{"compound": "SrBPO5", "space_group": "P3121", "method": "TPSS", "calculated max. energy gap near E_F [eV]": 5.832, "calculated energy gap between occupied and unoccupied states [eV]": 5.832}
{"compound": "Au6In", "space_group": "P4/mmm", "method": "HISS", "average DOS within approximately ±0.4 eV of the Fermi level [states/eV per atom]": 0.258}
{"compound": "orthorhombic barium trisulfide", "space_group": "Aea2, #41", "system": "(100) facet, 10.3 Å film", "method": "HSE06", "electron affinity χ [eV]": 2.7}
{"compound": "rock-salt PbSe", "space_group": "Fm-3m", "system": "V substituting for Pb, 1 in 16", "method": "r2SCAN+rVV10", "total spin magnetic moment of the cell [Bohr magnetons]": 3, "maximum site-projected spin moment [Bohr magnetons]": 2.738}
{"compound": "trigonal GaAl2N2P", "space_group": "P3m1, #156", "method": "MACE-MPA-0 (machine-learned potential)", "formation energy from the elements [eV/atom]": -0.7}
{"compound": "rhombohedral Bi2Sb2Te3", "space_group": "R-3m, #166", "system": "Pb dopant on a Bi site, 1 in 8", "method": "SCAN", "remark": "doubtful: it includes the strain energy of another functional's geometry", "energy of substitution [eV]": 0.2}
{"compound": "monoclinic Ti8Ge4AlSnPb2", "space_group": "C2/m, #12", "method": "BEEF-vdW", "average DOS within approximately ±0.4 eV of the Fermi level [states/eV per atom]": 0.658}
{"compound": "rhombohedral Ba2PdAu6Si", "space_group": "R-3m, #166", "system": "(11-20) facet, 9.9 Å film", "method": "HSE06", "average DOS within approximately ±0.2 eV of the Fermi level [states/eV per atom]": 0.238}
{"compound": "cubic magnesium indium selenide", "space_group": "Fd-3m, #227", "system": "neutral In vacancy, 28-atom cell", "method": "r²SCAN", "calculated max. energy gap near E_F [eV]": 1.262, "calculated energy gap between occupied and unoccupied states [eV]": 0.000}
{"compound": "TaW2S6", "space_group": "Cm", "system": "P substituting for S (site 1 of 6), 1 in 30", "method": "rVV10", "remark": "doubtful: the average over energy may be far from the value at the Fermi level itself, and can even change the other way", "average DOS within approximately ±0.4 eV of the Fermi level [states/eV per atom]": 0.358}
{"compound": "orthorhombic Y3RhO7", "space_group": "C2221, #20", "method": "SevenNet-l3i5 (machine-learned potential)", "Voigt–Reuss–Hill shear modulus [GPa]": 50.61, "Young's modulus E in the Hill approximation [GPa]": 135.1, "highest phonon frequency at q = 0 for the cell used in the calculation [cm⁻¹]": 609.7, "Poisson's ratio (Hill)": 0.334, "polycrystalline longitudinal elastic wave velocity v_l [km/s]": 6.106, "polycrystalline transverse sound velocity [km/s]": 3.046}
{"compound": "tetragonal CrMoB", "space_group": "P4/nbm, #125", "method": "r²SCAN", "volume per atom [Å^3/atom]": 11}
{"compound": "monoclinic InAl3P4", "space_group": "Pm, #6", "system": "Zn dopant on an Al site (site 2 of 3), 1 in 12", "method": "r²SCAN", "energy of substitution [eV]": 1.7}
{"compound": "hexagonal TiCo3", "space_group": "P63/mmc, #194", "system": "(0001) facet, 10.3 Å film", "method": "EAM (force field)", "surface energy σ [J m⁻²]": 1.8}
{"compound": "monoclinic Hf2ZrNbS8", "space_group": "Pm, #6", "system": "2D slab, 2 layers", "method": "r2SCAN+D3(BJ)", "cleaving energy [J m⁻²]": 0.4}
{"compound": "orthorhombic Y4As3Sb", "space_group": "Cmmm, #65", "system": "neutral Y vacancy (next to 4 As and 2 Sb), 32-atom cell, from the pure elements", "method": "r²SCAN", "energy of formation [eV]": 6.1}
{"compound": "Ir2NiCu2Al5", "space_group": "Amm2", "system": "(010) surface, 8.3 Å film", "method": "r²SCAN", "average DOS within approximately ±0.2 eV of the Fermi level [states/eV per atom]": 0.323}
{"compound": "rhombohedral KBiSSe", "space_group": "R3m, #160", "system": "(11-20) facet, 6.2 Å film", "method": "HSE06", "ionisation energy [eV]": 4.9}
{"compound": "ZnBi2O6", "space_group": "P-31m", "system": "neutral Bi interstitial, 27-atom cell, from the pure elements", "method": "HSE06", "remark": "doubtful: it includes the strain energy of another functional's geometry", "energy of formation [eV]": -2.6}
{"compound": "Ga2Al3BAs6", "space_group": "Cm", "system": "neutral Ga interstitial, 72-atom cell", "method": "r2SCAN+D3(BJ)", "total spin magnetic moment of the cell [Bohr magnetons]": 1, "maximum site-projected spin moment [Bohr magnetons]": 0.080}
{"compound": "α-NaVO3", "space_group": "C2/c", "method": "HSE06", "calculated max. energy gap near E_F [eV]": 5.018, "calculated energy gap between occupied and unoccupied states [eV]": 5.018, "experimental value": "band gap = 3.1 eV (powder, 295 K, diffuse reflectance)"}
{"compound": "hexagonal TaCu2", "space_group": "P6/mmm, #191", "system": "(11-20) facet, 4.2 Å film", "method": "vdW-DF3-opt1", "average DOS within approximately ±0.2 eV of the Fermi level [states/eV per atom]": 1.146}
{"compound": "monoclinic Mo4S5Se2Te", "space_group": "Pm, #6", "system": "2D slab, 1 layer", "method": "HISS", "calculated E_g [eV]": 2.2}
{"compound": "trigonal Sr2Ni4GeSi", "space_group": "P-3m1, #164", "system": "(10-10) facet, 10.5 Å film", "method": "HISS", "remark": "doubtful: it includes the strain energy of another functional's geometry", "surface energy σ [J m⁻²]": 1.4}
{"compound": "ZnBi2F12", "system": "neutral Bi vacancy in a sheet, 30-atom cell, from the pure elements", "method": "BEEF-vdW", "remark": "doubtful: it includes the strain energy of another functional's geometry", "energy of formation [eV]": 12.4}
{"compound": "monoclinic NbW2", "space_group": "P21/m, #11", "method": "r²SCAN", "B_0 [GPa]": 267}
{"compound": "monoclinic Ge2Si", "space_group": "Cm, #8", "system": "neutral Ge vacancy (site 4 of 8), 72-atom cell, Ge-rich", "method": "LDA", "remark": "doubtful: it includes the strain energy of another functional's geometry", "energy of formation [eV]": 2.9}
{"compound": "tetragonal TaRh", "space_group": "P4/nmm, #129", "system": "(001) facet, 17.9 Å film", "method": "HSE06", "remark": "doubtful: it includes the strain energy of another functional's geometry", "surface energy σ [J m⁻²]": 3.0}
{"compound": "YPtAu2", "space_group": "I4/mmm", "system": "(100) surface, 6.1 Å film", "method": "GGA-PBEsol", "vacuum work function [eV]": 4.5}
{"compound": "triclinic AgSe2O5", "space_group": "P-1, #2", "system": "neutral Se vacancy (site 2 of 2), 32-atom cell, from the pure elements", "method": "r2SCAN+D3(BJ)", "remark": "doubtful: it includes the strain energy of another functional's geometry", "energy of formation [eV]": 4.0}
{"compound": "monoclinic FePd6Zn5", "space_group": "C2/m, #12", "system": "neutral Pd-on-Zn antisite (next to 2 Fe, 8 Pd and 2 Zn), 24-atom cell, from the pure elements", "method": "PET-OMat-S (machine-learned potential)", "energy of formation [eV]": 0.5}
{"compound": "cubic Hf3N4", "space_group": "I-43d", "system": "La substituting for Hf, 1 in 12", "method": "r²SCAN", "remark": "doubtful", "energy of substitution [eV]": 3.7}